Calculated properties

## tetragonal CaCsHCl2 (P4/mmm)
PBEsol results
volume: 26.5 Å³ per atom

## tetragonal Mg-Ag-In compound Mg5AgIn4 (P4/mmm)
PET-OMat-S (machine-learned potential) results
volume: 22.5 Å³ per atom

## monoclinic Ga3InN3As (Cm)
r2SCAN+D4 results
volume: 14.8 Å³ per atom

## triclinic cadmium magnesium zinc sulfide (Cd4MgZnS6) (P1)
PET-OMat-S (machine-learned potential) results
volume: 24.5 Å³ per atom

## AgCuAl (P21/m)
EAM (force field) results
volume: 15.5 Å³ per atom

## IrGe (Pnma)
PBEsol results
volume: 15.4 Å³ per atom
experiment: volume = 15.37 Å³/atom (diffraction)

## SnSe2 (R-3m)
r2SCAN+D3(BJ) results
volume: 26.7 Å³ per atom
experiment: SnSe2 (P-3m1): volume = 25.73 Å³/atom (diffraction)

## tetragonal Nb-Cr-Ru compound Nb2CrRu (P4/mmm)
MACE-MPA-0 (machine-learned potential) results
volume: 15.4 Å³ per atom

## Ba2Cu2Cd2S5 (C2/m)
r2SCAN results
volume: 23.2 Å³ per atom

## Sr3P2 (P-3m1)
r2SCAN results
remark: doubtful: it relaxed to a cell whose proportions differ from the given one's by over 8%
volume: 31.6 Å³ per atom

## orthorhombic Ca-Au-In-Ga compound CaAuInGa (Cmc21)
r2SCAN results
volume: 21.7 Å³ per atom

## orthorhombic ordered HgSe0.5Te0.5 (Pmn21)
PBEsol results
volume: 31.7 Å³ per atom

## orthorhombic GePtO4 (Cmmm)
BEEF-vdW results
volume: 10.6 Å³ per atom

## orthorhombic H2HgNCl (Pmma)
SevenNet-0+D3(BJ) (machine-learned potential) results
volume: 15.4 Å³ per atom

## K4Mg4As2BiSb (I4mm)
r2SCAN+SOC results
volume: 29.7 Å³ per atom

## vacancy-ordered double perovskite Cs2TeCl6 (Fm-3m)
MS2 results
volume: 33.2 Å³ per atom
experiment: volume = 31.69 Å³/atom (diffraction)